Crystal & Symmetry & Case & Method & Remark & Result & experiment \\
\hline
Ni$_3$In & #194 & point defect Sn$_\text{Ni}$, sublattice concentration 1/18 & DFT-r2SCAN & - & lattice parameter a 5.351 angstrom; lattice constant c 4.252 angstrom; average bond length at the dopant site (12 nearest neighbors) 2.700 angstrom; change in cell volume per atom 3.289 % & - \\
HfTi$_2$SiO$_8$ & #35 & - & DFT-r2SCAN & - & lattice parameter a 6.412 angstrom; unit-cell parameter b 6.465 angstrom; lattice constant c 5.933 angstrom & - \\
TiAgAl3 & R3m & - & DFT-r2SCAN & - & lattice parameter a 2.890 angstrom; lattice constant c 33.98 angstrom & - \\
Ruddlesden-Popper Sr$_3$Fe$_2$O$_7$ & - & - & DFT-r2SCAN & - & lattice parameter a 3.830 angstrom; lattice constant c 20.11 angstrom & a = 3.864, c = 20.146 Å (Ruddlesden-Popper n=2) \\
CaPd$_2$P$_2$ & #10 & - & DFT-r2SCAN & - & lattice parameter a 4.105 angstrom; unit-cell parameter b 4.103 angstrom; lattice constant c 5.005 angstrom & - \\
tetragonal perovskite strontium tin oxide & - & - & DFT-HSE06 & - & lattice parameter a 5.676 angstrom; lattice constant c 8.217 angstrom; calculated density 6.382 g/cm3; mean nearest-neighbour (NN) spacing 2.160 angstrom; average bond length from Sr to its 8 closest atoms 2.718 angstrom & SrSnO3 (orthorhombic, Pnma): density 6.56 g/cm³ (powder, X-ray density) \\
PtBr2I2 & Cmmm & Se substituting for I, 1 in 10 & HSE06+D3 & - & lattice parameter a 8.331 angstrom; unit-cell parameter b 9.259 angstrom; lattice constant c 3.930 angstrom; average bond length at the dopant site (2 nearest neighbors) 2.451 angstrom; change in cell volume per atom -0.255 % & - \\
CaCo$_2$Ga$_3$ & #63 & point defect Ge$_\text{Ga}$ (9-fold site), sublattice concentration 1/12 & DFT-r2SCAN & - & lattice parameter a 9.730 angstrom; unit-cell parameter b 7.587 angstrom; lattice constant c 5.211 angstrom; average bond length at the dopant site (9 nearest neighbors) 2.570 angstrom; change in cell volume per atom 0.007 % & - \\
monoclinic InVO4 & C2/m & Zr substituting for In (site 2 of 2), 1 in 4 & DFT-r2SCAN & - & lattice parameter a 10.31 angstrom; unit-cell parameter b 9.438 angstrom; lattice constant c 7.074 angstrom; average bond length at the dopant site (6 nearest neighbors) 2.116 angstrom; change in cell volume per atom 0.115 % & - \\
BaAu$_2$InBi & #119 & point defect Ga$_\text{In}$, sublattice concentration 1/5 & DFT-r2SCAN & - & lattice parameter a 4.750 angstrom; lattice constant c 12.14 angstrom; average bond length at the dopant site (4 nearest neighbors) 2.737 angstrom; change in cell volume per atom -1.013 % & - \\
Tl$_2$HgSnSe$_4$ & #121 & point defect Te$_\text{Se}$, x_Te = 25% & DFT-HSE06 & - & lattice parameter a 8.335 angstrom; lattice constant c 7.068 angstrom; average bond length at the dopant site (2 nearest neighbors) 2.809 angstrom; change in cell volume per atom 4.535 % & - \\
Ta$_2$VFe$_3$ & #166 & - & DFT-r2SCAN & doubtful & lattice parameter a 4.905 angstrom; lattice constant c 11.90 angstrom & - \\
GeS2 & I-42d & V substituting for Ge, 1 in 16 & DFT-HSE06 & - & lattice parameter a 5.719 angstrom; lattice constant c 9.078 angstrom; average bond length at the dopant site (4 nearest neighbors) 2.204 angstrom; change in cell volume per atom 0.297 % & - \\
Mn$_2$GeS$_4$ & #141 & point defect As$_\text{S}$, sublattice concentration 1/16 & DFT-PBEsol & - & lattice parameter a 6.932 angstrom; lattice constant c 9.819 angstrom; average bond length at the dopant site (4 nearest neighbors) 2.424 angstrom; change in cell volume per atom 0.647 % & - \\
CoNi & #141 & - & DFT-r2SCAN & - & lattice parameter a 3.557 angstrom; lattice constant c 6.719 angstrom & - \\
orpiment (arsenious sulfide) & - & - & r²SCAN+D3(BJ) & - & lattice parameter a 4.290 angstrom; unit-cell parameter b 9.624 angstrom; lattice constant c 12.18 angstrom; cell angle beta (conventional cell) 110.1 deg & a = 4.22, b = 9.57, c = 11.46 Å (monoclinic layered orpiment, powder XRD, on the paper's own axes) \\